compound, space group, case, method, remark, result, observed
tetragonal Au₄Cu₃, I4/mmm, -, HSE06, doubtful: it relaxed to a cell whose proportions differ from the given one's by over 8%, formation energy -0.05 eV per atom, -
tetragonal RbAlHf₂O₆, P4/mmm, -, r2SCAN, -, calculated VBM–CBM gap 2.95 eV, -
trigonal La₂Cu₂ZnCd, P3̄m1, -, MACE-MPA-0 (machine-learned potential), -, Voigt–Reuss–Hill shear modulus 16.28 GPa; modulus of elasticity (Hill average) 44.10 GPa; C11 85.49 GPa; C12 54.58 GPa; C13 37.59 GPa; C33 51.94 GPa, -
Ti2Cu2WRu3, P4mm, -, r2SCAN, -, bulk modulus 214 GPa, -
orthorhombic CsSnI₂Br, Pmmm, -, r2SCAN, -, hole effective mass (harmonic mean over directions) 0.311 m0, -
dreyerite (BiVO₄), -, "+2.4% biaxial strain in the (001) plane, other dimensions held", PBE0, -, calculated VBM–CBM gap 4.75 eV, -
Ga2TeS, R3m, -2% uniaxial strain along [1-100], GW (G0W0@r2SCAN), -, calculated lowest direct band-gap energy E_dir 1.633 eV, -
trigonal NiAg₄Al₅, P3m1, -2% biaxial strain in the (0001) plane, EAM (force field), doubtful: it relaxed to a cell whose proportions differ from the given one's by over 8%, V/N 16.0 Å^3/atom, -
monoclinic C₈H₈Br₄, P2₁/c, +1.5% biaxial strain in the (001) plane, rVV10, -, calculated lowest direct band-gap energy E_dir 2.947 eV, -
monoclinic C₈H₄N₂Se₂, P2₁/c, -, HSE06+D3, -, shortest N–X distance (X in the first shell) 1.282 angstrom; longest N bond length in the first coordination shell 1.383 angstrom, -
monoclinic VW₂, P2₁/m, -, r2SCAN, -, formation energy -0.07 eV per atom, -
tetragonal Ti₅WCo₄, P4/mmm, at 10 GPa, BLYP, -, density of electronic states g(E) within roughly 0.2 eV on either side of the Fermi level 1.019 states/eV per atom, -
tetragonal Ru₄Ir₅, I4/mmm, -, PBEsol+SOC, -, calculated VBM–CBM gap 0.00 eV, -
rhombohedral ScGe₃O₆H₃, R3m, -, r2SCAN, -, density ρ 3.276 g/cm3; mean nearest-neighbour (NN) spacing 1.405 angstrom; a 11.32 angstrom; c-axis lattice parameter 4.961 angstrom; average Ge-site bond length (first coordination sphere) 1.737 angstrom, -
trigonal Hf₃ZrSb₂As₂, P3̄m1, "+3% biaxial strain in the (10-10) plane, other dimensions held", PBEsol, "doubtful: the average over energy may be far from the value at the Fermi level itself, and can even change the other way", density of electronic states g(E) within roughly 0.4 eV on either side of the Fermi level 0.297 states/eV per atom, -
C9Fe3O9Te2, P-1, -, LDA, -, CBM effective mass 4.52 m0, -
monoclinic Pb₃SeOI₂, Cm, -, SevenNet-0 (machine-learned potential), -, V/N 35.3 Å^3/atom, -
antiperovskite Sc₃InN, -, "+1.5% uniaxial strain along [001], other dimensions held", r2SCAN, -, R(589 nm) 44.88 %; refractive index at 589 nm 3.451; extinction coefficient at 589 nm 2.287; refractive index at 193 nm 1.158; extinction coefficient at 193 nm 2.020, -
rock-salt TbTe, -, -2% biaxial strain in the (110) plane, MACE-MPA-0 (machine-learned potential), -, V/N 28.9 Å^3/atom, unstrained TbTe (Fm-3m): volume 28.89 Å³/atom (diffraction)
Ba2FePbS6, P4/mmm, -, r2SCAN+SOC, -, net magnetic moment μ 0.40 Bohr magnetons per atom, -
trigonal Ni₃Cu₆Sn₂Bi, P3m1, -, HLE17, -, calculated VBM–CBM gap 0.00 eV, -
monoclinic C₁₂H₁₂S₄, P2₁/c, at 6 GPa, DD-RSH-CAM, -, calculated VBM–CBM gap 2.38 eV, -
orthorhombic Ca₂SnO₄, Pnma, -, LDA, doubtful: it includes the strain energy of another functional's geometry, formation energy -2.83 eV per atom, -
triclinic LiBaBiICl₅, P1, -, r2SCAN, -, calculated VBM–CBM gap 3.83 eV, -
trigonal Ba₃MgTa₂O₉, P3̄m1, -, AM05, -, CBM effective mass 0.69 m0, -
rhombohedral Cd₇STe₆, R3m, "+1% biaxial strain in the (0001) plane, other dimensions held", PET-OMAD-S (machine-learned potential), -, strain energy 1.823 meV/atom; avg. in-plane stress (+ = tension) 0.886 GPa, -
La2Pt, Pnma, -, r2SCAN, -, density of electronic states g(E) within roughly 0.4 eV on either side of the Fermi level 0.949 states/eV per atom, -
tetragonal MgPb₄SSe₄, I4/m, at 6 GPa, PBEsol, -, V/N 24.1 Å^3/atom, -
ZnSnAs2, Fdd2, -, r2SCAN, -, V/N 25.3 Å^3/atom, ZnSnAs2 (I-42d): volume 25.04 Å³/atom (diffraction)
hexagonal AuZn₅, P6̄2m, -, TPSS, doubtful: it includes the strain energy of another functional's geometry, formation energy -0.12 eV per atom, -
wurtzstannite Cu₂HgGeS₄, -, at 12 GPa, r2SCANh, -, calculated lowest direct band-gap energy E_dir 1.507 eV, "Cu2HgGeS4 (high-temperature orthorhombic, Pmn21) at ambient pressure: band gap 1.6 eV"
rhombohedral Li₃NbSeTe₃, R3m, -, DD-RSH-CAM, -, calculated VBM–CBM gap 2.92 eV, -